r²SCAN gives Ta2GeSi3 (Cm) an electrical resistivity at 300 K of 10.4 uOhm cm. Experiment gives TaGe0.5Si1.5 (alloy, P6222) a resistivity of 73 μΩ cm (298 K).

r²SCAN gives BaLi₄As₂ (R3̄m, rhombohedral) a density of 3.612 g cm⁻³, a ⟨d_NN⟩ of 2.723 Å, a unit-cell edge length a of 4.472 Å, a length of lattice vector c of 25.07 Å and an average Li-site bond length (first coordination sphere) of 2.978 Å.

HSE03 predicts that ordered Ta₁.₇₅Nb₀.₂₅Mo (I4/mmm, tetragonal) has a D(E) averaged from about 0.4 eV below to about 0.4 eV above E_F of 0.816 states/eV per atom and an energy of mixing ΔE_mix (reference states: Ta₂Mo and Nb₂Mo, both in space group P4/mmm) of 4.809 meV atom⁻¹.

r2SCAN+rVV10 predicts that Hg₂Zn₂Se₃Te (Cm, monoclinic) has a V/N of 26.9 Å³ per atom.

HSE gives MgHgSi₂P₄ (I4̄, tetragonal) a calculated band-gap energy of 2.20 eV.

r²SCAN predicts that Ti₂V₃Ni (R3̄m, rhombohedral) (remark: without LO-TO splitting) has a highest optical phonon frequency at Γ of 369 cm^-1.

GGA-PBEsol gives AlTaO₄ (Cmmm, orthorhombic) a V/N of 10.4 Å³ per atom. Experimentally, AlTaO4 (C2/m) has a volume of 11.73 Å³/atom (diffraction).

PBEsol+DMFT predicts that MoAu₅ (C2/m, monoclinic) has a largest screened d-shell local moment in the paramagnetic phase of 1.231 μ_B, a max. instantaneous d moment of 2.239 μ_B and a quasiparticle mass renormalisation of 2.052.

HSE predicts that ordered Ba₀.₅Ca₀.₅O (P6₃/mmc, hexagonal) has a stiffness matrix element C13 of 45.86 GPa, a stiffness matrix element C33 of 192.7 GPa, a stiffness matrix element C44 of 43.90 GPa, a ν_VRH of 0.273, a polycrystalline P-wave velocity of 5.487 km s⁻¹ and a polycrystalline transverse sound velocity of 3.066 km s⁻¹.

HSE06+D3 predicts that GeH₃Cl (Cmc2₁, orthorhombic) has a longest H bond length in the first coordination shell of 1.515 Å.

HSE predicts that Nb₆AlBi (Pm3̄, cubic) (remark: without LO-TO splitting) has a highest optical phonon frequency at Γ of 268 cm^-1.

PET-OMAD-S+D3(BJ) (machine-learned potential) gives RbLuTe₂ (R3̄m, rhombohedral) a stiffness matrix element C44 of 26.40 GPa, a ν_VRH of 0.280, a polycrystalline P-wave velocity of 2.941 km s⁻¹, a polycrystalline transverse sound velocity of 1.625 km s⁻¹ and a Debye temperature from elastic constants of 167.9 K.